Computed values

At the optB86b-vdW level, α-BiBO [C2, monoclinic] shows a compression modulus of 47 GPa. In the lab, it shows a bulk modulus of 38 GPa (high-pressure powder XRD).